Calculations on Nb₂CN in P-6m2 (m/n superlattice, m = 1, n = 1) with DFT-PBEsol yield a density of states within about 0.4 eV of the Fermi level of 0.497 states/eV per atom. Calculations on strontium dioxide in Cmcm with SevenNet-0 (machine-learned potential) yield a volume of 18.1 Å³ per atom. Experiment gives SrO2 (I4/mmm) a volume of 13.76 Å³/atom (diffraction). With PET-OMat-S (machine-learned potential), we obtain for Al₂Co₄TiTa in P4/mmm (m/n superlattice, m = 1, n = 1) a volume of 12.7 Å³ per atom. With MACE-MPA-0 (machine-learned potential), we obtain for Mn6ZnHgCN in P4/mmm (2 + 2 superlattice) a shear modulus (Hill average) of 75.16 GPa, a Young's modulus (Hill average) of 189.0 GPa, an elastic constant C11 of 221.3 GPa, an elastic constant C12 of 82.54 GPa, an elastic constant C13 of 83.93 GPa and an elastic constant C33 of 224.5 GPa. With DFT-PBEsol, we obtain for Cu₄Ag₂PtNi in P4/mmm (m/n superlattice, m = 1, n = 1) a volume of 13.0 Å³ per atom. With DFT-PBEsol, we obtain for WZrN₂ in P-6m2 (m/n superlattice, m = 2, n = 2) an energy of formation of -0.93 eV per atom. Calculations on Bi₂SnInCu₂Pd₂ in P3m1 (m/n superlattice, m = 1, n = 1) with optB88-vdW yield a volume of 22.1 Å³ per atom. With EAM (force field), we obtain for WFe in Pm-3m (m/n superlattice, m = 1, n = 1) a bulk modulus of 276 GPa. With rSCAN, we obtain for WMoP2SbAs in Cm (1 + 1 superlattice) a volume of 17.0 Å³ per atom. Calculations on a sheet of iridium dioxide with MACE-MPA-0 (machine-learned potential) (remark: doubtful: it includes the strain energy of another functional's geometry) yield an energy of formation of -0.70 eV per atom. Calculations on AgInTe2 in I-42d with DFT-PBE yield a volume of 36.0 Å³ per atom. Experiment gives AgInTe2 (I-42d) a volume of 33.02 Å³/atom (diffraction). Calculations on Al₂B₂N₂AsP in P3m1 (m/n superlattice, m = 2, n = 2) with DFT-PBEsol yield a volume of 11.9 Å³ per atom. With DFT-PBE, we obtain for La₂Te₂BrCl in Pmc2₁ (m/n superlattice, m = 1, n = 1) a density of 6.033 g/cm³, a mean distance to the nearest neighbour of 3.143 Å, a lattice constant a of 4.563 Å, a lattice constant b of 9.605 Å, a lattice constant c of 8.143 Å and a mean distance from Cl to its 12 nearest neighbours of 3.471 Å. With vdW-DF-cx, we obtain for ScInGaAlO6 in R3 (2 + 2 superlattice) a mean electron mass of 0.34 electron masses. With DFT (LDA), we obtain for Be4IBr6Cl in Pm (1 + 1 superlattice) (remark: doubtful: it includes the strain energy of another functional's geometry) an energy of formation of -1.28 eV per atom. Calculations on vanadium(IV) selenide in P-3m1 with DFT (LDA) (remark: not the ground state) yield a net moment of 0.00 μB per atom. With SevenNet-l3i5 (machine-learned potential), we obtain for GeZrO₄ in Pc an energy of formation of -2.44 eV per atom. With WC, we obtain for TaSiC₂ in P6₃mc a calculated band gap of 0.00 eV. Calculations on GaSbSe₃ in Cc with MACE-MPA-0 (machine-learned potential) yield a volume of 30.0 Å³ per atom. With DFT-r2SCAN, we obtain for SnHfPbBaO₆ in P4mm (m/n superlattice, m = 1, n = 1) a mean electron mass of 0.43 electron masses. Calculations on Ti₂SeS in P2₁/c (m/n superlattice, m = 2, n = 2) with DFT-PBEsol (remark: doubtful: the average over energy may be far from the value at the Fermi level itself, and can even change the other way) yield a density of states within about 0.4 eV of the Fermi level of 0.641 states/eV per atom. Calculations on bismuth oxysulphide in I4/mmm with PBE+D3 (remark: doubtful: it includes the strain energy of another functional's geometry) yield an energy of formation of -1.00 eV per atom. Calculations on PtPdAs₄ in P-1 (m/n superlattice, m = 1, n = 1) with GW (G0W0@PBE) (remark: doubtful: the k-points may have missed a band edge, or a crossing of bands) yield a calculated band gap of 0.74 eV. Calculations on ZnCdMg₂Se₄ in C2/m with DFT-PBE (remark: doubtful: it includes the strain energy of another functional's geometry) yield an energy of formation of -0.81 eV per atom.